First-principles data

NbCoRuSn (F-43m) by DFT (r2SCAN) -> Curie temperature 267 K, magnetic ordering temperature in the mean-field approximation 315 K, ΘCW 264 K, width of the magnon spectrum 437 meV, spin wave stiffness parameter Dsw 429 meV Å², exchange stiffness 5.5 pJ/m
La2Ag6Zn (P-3m1) by DFT (r2SCAN) -> G 11.6 GPa, Young's modulus (Y) 33.2 GPa, Poisson ratio 0.42, ρ 8.42 g/cm³, B 72.3 GPa, universal elastic anisotropy index 4.2
La4FeGa3O12 (P-1) by r2SCAN+U -> E above hull 8 meV/atom, ρ 7.06 g/cm³
MnAu2Zn5 (I4/mmm) by DFT (r2SCAN) -> electronic DOS at the Fermi energy 0.30 per eV per atom
Li6Ni5O10 (P-1) by r2SCAN+U -> Ni 3d contribution to N(EF) in states per eV per Ni atom 0.23, O 2p contribution to N(EF) in states per eV per O atom 0.27
La3Ru2Ga7 (Cmmm) by DFT (r2SCAN) -> 5d orbital population per La atom (occupied states) 2.3, occupied La 5d band centre relative to EF -2.29 eV, 4f orbital population per La atom (occupied states) 0.1, occupied La 4f band centre relative to EF -1.63 eV, 4d orbital population per Ru atom (occupied states) 7.5, occupied Ru 4d band centre relative to EF -2.97 eV
La3RhO7 (Cmcm) by DFT (r2SCAN) -> magnetic ordering temperature in the mean-field approximation 49 K, ΘCW 49 K, width of the magnon spectrum 31 meV
CrRh (Pmma) by DFT (r2SCAN) -> electronic DOS at the Fermi energy 0.85 per eV per atom
KMnAlH6 (P-6m2) by DFT (r2SCAN) -> energy separation to the next valence band of the same spin 0.05 eV
D019 Ni3Sn by DFT (r2SCAN) -> atomic volume 12.5 Å³/atom; vs lab value: volume 12.89 Å³/atom (diffraction)
Rb3AuBr6 (Immm) by r2SCAN+rVV10 shifted to the HSE06 gap -> calculated energy difference ΔE (absorption onset minus band gap) 0.08 eV, direct-transition absorption onset at α = 10 × 10⁴ cm⁻¹ 1.92 eV, α at 589 nm (direct transitions only) 47 per μm, η_max of an ideal 0.5 μm thick solar cell (direct transitions only) 26.8 %
Na2EuO3 (C2/c) by DFT (r2SCAN) -> formation energy per atom -2.10 eV atom⁻¹
Sr2ScRh4Sn3 (P-4m2) by DFT (r2SCAN) -> volume-normalized absorption cross section of a small nanosphere in water (400–700 nm) 19 μm²/μm³, volume-normalized absorption cross section of a small nanosphere in water (700–1350 nm) 6.3 μm²/μm³
Ba3CrNp2O9 (P-3m1) by DFT (r2SCAN) -> total magnetic moment per atom 0.13 Bohr magnetons per atom
Pb4LuSb3O13 (R3m) by DFT (r2SCAN) -> effective hole mass parallel to the ab plane 2.1 m_0
Hf2VFeAl2 (Amm2) by DFT (r2SCAN) -> D(EF) with spin-orbit interaction 0.71 per eV per atom, spin-orbit-corrected cohesive energy E_coh 5.09 eV atom⁻¹